SCAN+rVV10 gives orthorhombic Ba4ZrSnO8 (Cmmm) a computed E_g of 3.9 eV.
PBEsol gives tetragonal BeMg4S5 (I-4m2) an atomic volume of 21 Å3/atom.
PBEsol gives monoclinic BaGeAs2O8 (C2/m) (-3% biaxial strain in the (001) plane) an atomic volume of 13 Å3/atom.
HSE06 gives rhombohedral Mg2Cd2HgTe5 (R3m) (-3.6% biaxial strain in the (0001) plane) a computed E_g of 1.3 eV.
AM05 predicts that LaAgSi (I41md) has a density of states N(E) averaged over approximately E_F ± 0.2 eV of 0.815 states/eV per atom.
r2SCAN-L gives monoclinic Cs2Na2MgZnO4 (C2) a mixing energy relative to CsNaZnO2 and CsNaMgO2 in the C2/c structure of -2.886 meV per atom.
HSE06 gives rhombohedral LiBaSrO6I (R3) a computed smallest direct gap of 4.210 eV.
HISS gives monoclinic GeSiCSn (Cc) (at 2.5 GPa) a computed smallest direct gap of 0.731 eV.
PBEsol gives TiIr6Rh (Fm-3m) a longitudinal wave speed c_L in a polycrystal of 5.735 km s⁻¹, a polycrystalline transverse sound velocity of 3.357 km s⁻¹ and a Debye temperature derived from elastic moduli of 459.9 K.
PBEsol gives cubic YGaF6 (Fm-3m) a VRH Poisson's ratio of 0.318, a longitudinal wave speed c_L in a polycrystal of 6.577 km s⁻¹, a polycrystalline transverse sound velocity of 3.399 km s⁻¹ and a Debye temperature derived from elastic moduli of 443.7 K.
HSE06 predicts that rhombohedral LiNbO3 (R3c) (at 3 GPa) has an atomic volume of 10 Å3/atom. As measured, LiNbO3 (R3c) at ambient pressure has a volume of 10.62 Å³/atom (293 K, diffraction).
r2SCAN gives orthorhombic Ba4N2Se (Cmcm) an E_f of -1.1 eV/atom.
SCAN+rVV10 predicts that orthorhombic Ba2Ir2RhAuB4 (C222) has an atomic volume of 17 Å3/atom.
HISS predicts that orthorhombic Mo2Sn3Sb (Fmm2) has an atomic volume of 20 Å3/atom.
PBEsol predicts that monoclinic Ga2AlSbTe3 (Cm) has an E_f of -0.2 eV/atom.
PBEsol predicts that trigonal Ba2MgS3 (P-3m1) has a harmonic mean of the directional hole effective masses of 0.499 mₑ, a modulus of rigidity (Hill average) of 22.52 GPa, a polycrystalline Young's modulus (Hill) of 59.16 GPa, an elastic stiffness constant C11 of 72.28 GPa and an elastic stiffness constant C12 of 43.02 GPa.
mBEEF predicts that cubic SnTaF6 (Fm-3m) (on the lattice of FeTaF6) has a density of states N(E) averaged over approximately E_F ± 0.2 eV of 1.578 states/eV per atom.
WC predicts that tetragonal Y4InZn (P4/mmm) has an atomic volume of 26 Å3/atom.
r2SCAN gives orthorhombic CsAuSe (Cmcm) a computed E_g of 2.1 eV.
r2SCAN gives cubic ordered NaBr0.25Cl0.75 (Pm-3m) a crystallographic density D_x of 2.517 g/cc, a mean nearest-neighbour distance of 2.842 Å, a lattice parameter along the a axis of 5.683 Å, an average distance between Br and its 6 nearest neighbours of 2.842 Å and an average distance between Cl and its 6 nearest neighbours of 2.842 Å.
PBEsol predicts that tetragonal Al2GeTe (I-42d) (remark: doubtful) has an average electronic part of the relative permittivity of 11.87 and a zero-frequency electronic refractive index (directional average) of 3.445.
PBEsol predicts that orthorhombic YLu3Zr2P6 (Amm2) (+1.5% biaxial strain in the (010) plane) has an atomic volume of 20 Å3/atom.
CAM-B3LYP predicts that Cd3HgZn2Te6 (P3m1) has a computed E_g of 3.3 eV.
HSE06 predicts that cubic Sr3GeO (Pm-3m) (on the lattice of Ca3GeO) has a density of states N(E) averaged over approximately E_F ± 0.2 eV of 0.017 states/eV per atom.
SevenNet-0+D3(BJ) (machine-learned potential) gives LuSc3S4F4 (I4mm) (+1.5% biaxial strain in the (110) plane) an atomic volume of 14 Å3/atom.
TPSS predicts that tetragonal Rh4NiRuAl6 (I4/mmm) has a density of states N(E) averaged over approximately E_F ± 0.4 eV of 0.310 states/eV per atom.
PBEsol gives InGa2PBi2 (I-4m2) (remark: doubtful; metallic, and in good metals electrons carry most of the heat; the lattice part leaves out scattering by electrons, so may be too high) a κ_l,avg (300 K) of 1.482 W/(m K), a κ_L along the c axis at room temperature of 0.952 W/(m K) and an isotopically pure lattice thermal conductivity κ_pure at room temperature, averaged over x, y and z of 1.485 W/(m K).
PBEsol predicts that monoclinic CaTi2O5 (C2) (remark: without LO-TO splitting) has a top zone-centre optical mode of 834 cm⁻¹.
HSE06 gives monoclinic Rb2H2Te (C2/c) (+0.8% biaxial strain in the (100) plane) a computed smallest direct gap of 3.960 eV.
r2SCAN predicts that orthorhombic Cs2ZnCl2F3 (Cmmm) has an avg. NN distance (Cl) of 2.531 Å.
r2SCAN predicts that hexagonal CaGaAsO (P6_3mc) has an atomic volume of 19 Å3/atom.
LDA predicts that hcp Rh (P6_3/mmc) (at 12 GPa) (remark: doubtful) has a Fermi velocity averaged over the Fermi surface of 4.251 10⁵ m/s.